Computed values

With DFT-PBEsol, we obtain for zincblende aluminum phosphide an orientationally averaged electronic relative permittivity εr,∞ of 8.323, a directionally averaged long-wavelength refractive index of 2.885 and a refractive index difference ne − no of 0.000. Experimentally, it has an electronic permittivity of 7.4 (cubic) and a refractive index of 3.027 (at 506 nm, at the band gap energy).

Calculations on monoclinic ordered Sn0.25Ge0.125Si0.625 in Pm with DFT-PBE yield a Sn–neighbour distance averaged over the 4 closest atoms of 2.614 angstrom and a Ge–neighbour distance averaged over the 4 closest atoms of 2.502 angstrom.

With DFT-PBEsol, we obtain for InGa3PSb3 in Cm a cell volume per atom of 27.7 Å3/atom.

Calculations on the tetragonal chromium monoboride(110) surface (d_slab = 5.1 Å) with r2SCAN+rVV10 (remark: doubtful) yield an electronic density of states near the Fermi level (within about 0.2 eV) of 0.689 states/eV per atom.

With DFT-PBEsol, we obtain for the orthorhombic La4N2Se3(100) surface in Pnnm (d_slab = 7.2 Å) a conduction band minimum below the vacuum level of 3.64 eV.

Calculations on a neutral Ta vacancy in M'-YTaO4 in P2/c (24-atom cell, from the pure elements) with AM05 (remark: doubtful: it includes the strain energy of another functional's geometry) yield a defect formation enthalpy ΔHf of 17.90 eV.

Calculations on a (100) film of TiO2 (about 9 Å thick) with DFT-PBE yield a lattice parameter a of 2.965 angstrom, a b of 4.646 angstrom, an average distance from each atom to its closest neighbor of 1.856 angstrom and a distance between the outermost atomic planes of 8.920 angstrom.

Calculations on a neutral F interstitial in GeSi5 in P3m1 (24-atom cell) with DFT-PBEsol yield a largest displacement of a host atom of 0.031 angstrom.

Calculations on fcc Ir in Fm-3m with DFT (LDA) yield an electronic density of states near the Fermi level (within about 0.4 eV) of 0.913 states/eV per atom.

With LDA (VWN), we obtain for a 2D sheet of 3R-molybdenum disulphide (3L) a calculated energy band gap of 0.92 eV.

With PBE+D3(BJ), we obtain for neutral antisite indium on the lithium sublattice in tetragonal lithium indium oxide in P4/nmm (+1.5% biaxial strain in the (001) plane of the ordered structure, 32-atom supercell) an average nearest-neighbor outward relaxation at the defect site of 0.112 angstrom and a largest displacement of a host atom of 0.187 angstrom.

Calculations on the (11-20) surface of Cu2GaAlO4 in P-3m1 (7.4 Å film) with DFT-HSE06 yield a calculated Eg^dir of 2.297 eV.

With DFT (LDA), we obtain for a sheet of 1T-CrTe2 in P-3m1 (1 layer) a workfunction of 5.22 eV.

Calculations on rhombohedral ordered CoSi0.75Ge0.25 in R3 with r2SCAN0 yield a calculated energy band gap of 0.00 eV.

With DFT-PBEsol, we obtain for tetragonal LuVSe4 in I4_1/amd (remark: doubtful: the gap is so narrow that the bands may be inverted) an orientationally averaged effective hole mass (harmonic average) of 0.771 mₑ.

Calculations on HfTi2N3 in P2/m with DFT-PBE yield an E_f of -1.80 eV atom⁻¹.

With DFT (LDA), we obtain for Hf3Rh3Si2Ge in P-6 (remark: doubtful: it includes the strain energy of another functional's geometry) a formation energy referenced to the P-62m phases of HfRhGe and HfRhSi of -9.231 meV/atom.

With WC, we obtain for the chalcopyrite cadmium germanium phosphide(110) surface in I-42d (d_slab = 8.1 Å) (remark: doubtful: it includes the strain energy of another functional's geometry) a surface energy γ of 0.70 J m⁻².

Calculations on a neutral missing tantalum atom in tetragonal ditantalum silicide in I4/mcm (silicon-rich, 24 atoms/cell) with DFT-PBE yield a defect formation enthalpy ΔHf of 2.15 eV.

Calculations on a (10-10) film of CdO (about 12 Å thick, with Cu for the outermost Cd) with DFT (LDA) yield a calculated energy band gap of 0.00 eV.

With DFT-PBEsol, we obtain for neutral antisite indium on the strontium sublattice (6-fold site) in cubic Sr11In3Al4 in Fm-3m (relative to the pure elements, supercell of 36 atoms) a defect formation enthalpy ΔHf of 0.66 eV.

Calculations on the B1 zirconium nitride(110) surface (d_slab = 8.1 Å) with DFT-PBEsol yield a workfunction of 2.45 eV. Experimentally, ZrN (Fm-3m) has a work function of 3.9 eV.

With DFT-PBE, we obtain for the (110) surface of orthorhombic tridymite (SiO2) in C2221 (4.4 Å film) a conduction band minimum below the vacuum level of 2.88 eV. When SiO2 (phase not stated) is measured, the electron affinity is 0.9 eV.

With DFT (LDA), we obtain for a film with its surfaces parallel to the (010) planes of WMo2 (~9 Å slab cut parallel to {110} of the cubic parent structure, with Re occupying the outermost Mo sites) a calculated energy band gap of 0.00 eV.

Calculations on the (010) surface of CrTiHfN3 in Imm2 (4.3 Å film) with vdW-DF-cx yield an electronic density of states near the Fermi level (within about 0.2 eV) of 0.406 states/eV per atom, a near-EF spin polarization of -7.53 % and a largest atomic spin magnetic moment of 2.875 Bohr magnetons.

With DFT (LDA), we obtain for a 2D sheet of monoclinic MnNiCl2I2 in Cm (2L) a cleavage energy of 0.18 J m⁻².

Calculations on oxygen-site nitrogen (4-fold site) in monoclinic hafnia (dopant: N, 6.25%) with DFT-PBE yield a lattice parameter a of 5.137 angstrom, a b of 5.245 angstrom, a lattice constant c of 5.375 angstrom, an average distance from the impurity site to the 4 nearest atoms of 2.240 angstrom and a relative change in volume per atom of 0.677 %.

Calculations on trigonal Ge3SSeTe in P3m1 with SevenNet-l3i5 (machine-learned potential) (remark: doubtful: it relaxed to a cell whose proportions differ from the given one's by over 8%) yield a C11 of 72.99 GPa, a C12 of 27.94 GPa, a C13 of 18.82 GPa, a C33 of 18.69 GPa and a C44 of 0.74 GPa.

Calculations on the orthorhombic ordered W0.5Mo0.5Si2(010) surface in Cmmm (d_slab = 11.8 Å) with DFT-PBE yield a surface energy γ of 2.40 J m⁻².

Calculations on silicon with RPBE yield a cell volume per atom of 21.0 Å3/atom. When it is measured, the volume is 20.02 Å³/atom (298 K, diffraction).

Calculations on the B2 AuMg(110) surface (d_slab = 4.6 Å) with DFT-PBEsol yield an electronic density of states near the Fermi level (within about 0.2 eV) of 0.539 states/eV per atom.

With HSE06@PBE, we obtain for AgHF2 in R-3m a calculated energy band gap of 3.54 eV.